DFT results

crystal & symmetry & system & functional & remark & result & measured \\
\hline
Ag4B4TeSSe6 & P1, triclinic & - & M08-HX & - & optical absorption threshold at 10 per micron 5.168 eV; reflectivity at 589 nm 18.71 %; optical constant n at 589 nm 2.525; Im(ñ) at 589 nm 0.000; optical constant n at 193 nm 3.601; Im(ñ) at 193 nm 1.516 & - \\
V5GaAl2 & I4/mmm, tetragonal & (1 0 0) surface, 9.1 Å thick & WC & - & work function 4.50 eV & - \\
HfIr6Si4 & P-6m2, hexagonal & neutral silicon vacancy defect (6-fold site), 33-atom supercell, referenced to the pure elements & PBEsol & - & E_form 3.27 eV & - \\
Sc2ZrAlC & P4/mmm, tetragonal & neutral zirconium vacancy defect, supercell size: 30 atoms & HSE06 & - & density of states within about 0.4 eV of the Fermi energy 0.255 states/eV per atom & - \\
triclinic silver dimolybdate & - & - & HSE06 & - & calculated maximum bandgap in the neighbourhood of the Fermi energy 3.441 eV; calculated E_gap (HOMO-LUMO) 3.441 eV & band gap 2.63 eV (diffuse reflectance) \\
Sr5IrSnN2 & P4/mmm & neutral Ir-on-Sn antisite, 36-atom cell & PBEsol & not the ground state & density of states within about 0.4 eV of the Fermi energy 0.661 states/eV per atom; spin polarization around the Fermi energy -0.39 %; total spin moment ms of the cell 6.338 μ_B; max. atomic spin moment ms 0.555 μ_B & - \\
W2Pt6CuAg3 & I4mm, tetragonal & - & PBEsol & - & volume 15.2 Å3/atom & - \\
TaW4MoN6 & P-6m2, hexagonal & neutral interstitial carbon atom, supercell size: 48 atoms & r²SCAN & - & maximum host-atom displacement 0.895 angstrom & - \\
WAl5 & P6322, hexagonal & ruthenium incorporated on the tungsten sublattice, substituted fraction x = 1/6 & LDA & doubtful: it includes the strain energy of another functional's geometry & ΔE_sub -0.64 eV & - \\
AgAlSe2 & P-4m2 & neutral Se vacancy, 32-atom cell, from the pure elements & PBEsol & - & E_form 2.12 eV & - \\
MgVCo2 & P4/mmm, tetragonal & (1 1 0) surface, 8.1 Å thick & r²SCAN & doubtful & net spin moment 0.25 μB per atom & - \\
K2IrCl2Br4 & C2/m & (110) surface, 11.5 Å film & r²SCAN & - & mean nearest-neighbor separation 2.601 angstrom; distance between the top and bottom atomic planes of the slab 8.979 angstrom; minimum interatomic distance 2.318 angstrom & - \\
LaPtGe3 & I4mm & (100) surface, 6.7 Å film & HSE06 & - & density of states within about 0.2 eV of the Fermi energy 0.400 states/eV per atom & - \\
La4Te3S & R-3m & Y substituting for La (next to 6 Te), 1 in 16 & r²SCAN+SOC & - & density of states within about 0.4 eV of the Fermi energy 0.606 states/eV per atom & - \\
YScO3 & Pnma & (001) surface, 10.8 Å film & LDA & - & E_vac − E_CBM 2.48 eV & - \\
V2MnCo9 & P4/mmm, tetragonal & iron incorporated on the cobalt sublattice (site 1 of 4), 5.56% Fe substitution & PBEsol & doubtful & length of lattice vector a 3.460 angstrom; cell length c 10.37 angstrom; average bond length at the dopant site (12 nearest neighbors) 2.432 angstrom; relative change in mean atomic volume 0.224 % & - \\